First-principles data

Task: estimate the PET-OMat-S (machine-learned potential) result for zirconium titanium nitride (Zr5TiN6) in C2/m, no. 12.
Answer: lowest optical phonon at the zone centre (negative if imaginary) 122.5 cm⁻¹

Q: What does PBE give for zinc-blende indium(III) arsenide (+0.75% uniaxial strain along [111])?
A: The volume is 29.7 Å³ per atom.
Experimentally, unstrained InAs (F-43m) has a volume of 27.79 Å³/atom (diffraction).

Task: estimate the r2SCAN result for gallium zinc indium oxide (GaZnInO4) in R3m, no. 160 (on the lattice of GaCdInO4).
Answer: lowest optical phonon at the zone centre (negative if imaginary) 88.81 cm⁻¹

Q: What does PBE+D3(BJ) give for rhombohedral Sb in R-3m (+2% biaxial strain in the (0001) plane, other dimensions held)?
A: The computed band gap is 0.00 eV.
Measurements on unstrained Sb (amorphous) find a band gap of 0.1 eV.

Q: What does PET-OMat-S+D3(BJ) (machine-learned potential) give for lutetia (Lu2O3) in R3m, no. 160?
A: The volume is 13.9 Å³ per atom.
When Lu2O3 (I213) is measured, the volume is 13.94 Å³/atom (diffraction).

Q: What does PBEsol give for CdHgSn2S4 in P3m1?
A: The density of states within about 0.2 eV of the Fermi level is 0.197 states/eV per atom.

Task: estimate the PBEsol result for ordered InSe0.75S0.25 in Pm-3m, no. 221 (-1.5% uniaxial strain along [111]).
Answer: density of states within about 0.2 eV of the Fermi level 0.502 states/eV per atom, energy relative to the unstrained cell 0.342 meV/atom and uniaxial stress, positive in tension -0.411 GPa

Task: estimate the PBEsol result for lithium gold antimonide (Li2AuSb) in F-43m, no. 216.
Answer: volume 17.3 Å³ per atom
In experiments on it, the volume is 16.71 Å³/atom (diffraction).